DFT results

Q: What does HSE06 give for LaYSbBi [R3m, #160] (-1% uniaxial strain along [11-20])?
A: The volume is 32.9 Å³/atom.

Task: estimate the r²SCAN+rVV10 result for barium cobalt sodium nitride (Ba2CoNaN) [P4/mmm, #123].
Answer: volume 24.8 Å³/atom

Q: What does PBEsol give for Ga6As3P2Sb [Cm]?
A: The volume is 22.9 Å³/atom.

Task: estimate the r²SCAN result for W [Pm-3n] (-1.5% uniaxial strain along [110]).
Answer: energy relative to the unstrained cell 3.941 meV/atom and uniaxial stress, positive in tension -5.133 GPa

Q: What does LDA give for tantalum tungsten oxide (Ta2WO8) [Cm, #8]?
A: The calculated band gap is 0.00 eV.

Q: What does HSE03 give for zirconium selenide (ZrSe3) [P2_1/m, #11] (+3% biaxial strain in the (001) plane)?
A: The calculated band gap is 1.14 eV.
Experiment gives unstrained ZrSe3 (P21/m) a band gap of 1.1 eV (single crystal, 295 K, optical absorption).

Task: estimate the PBEsol result for potassium lithium thallium arsenide (KLiTlAs) [R3m, #160].
Answer: electron effective mass 0.30 m_e

Q: What does r²SCAN give for tantalum vanadium tungsten nitride (Ta2VWN4) [P3m1, #156] (-2.4% biaxial strain in the (0001) plane)?
A: The density of states within about 0.2 eV of the Fermi level is 0.225 states/eV per atom, the energy relative to the unstrained cell is 29.98 meV/atom and the mean in-plane stress, positive in tension is -20.38 GPa.

Task: estimate the TPSS result for potassium lithium bromide (K2Li3Br5) [C2/m, #12] (remark: doubtful: it includes the strain energy of another functional's geometry).
Answer: formation energy -1.72 eV/atom

Q: What does BEEF-vdW give for vanadium tin platinum telluride (V2SnPt2Te10) [Cm, #8]?
A: The density of states within about 0.4 eV of the Fermi level is 0.556 states/eV per atom, the spin polarisation near the Fermi level is 30.63 % and the largest spin moment on one atom is 1.824 μB.

Q: What does r²SCAN+D3(BJ) give for hafnium vanadium sulfide (Hf2VS6) [R-3, #148] (remark: doubtful: it includes the strain energy of another functional's geometry)?
A: The formation energy is -1.56 eV/atom.

Q: What does r²SCAN+rVV10 give for palladium platinum germanide (Pd3Pt3Ge8) [P2/m, #10] (remark: doubtful: it includes the strain energy of another functional's geometry)?
A: The formation energy is -0.31 eV/atom.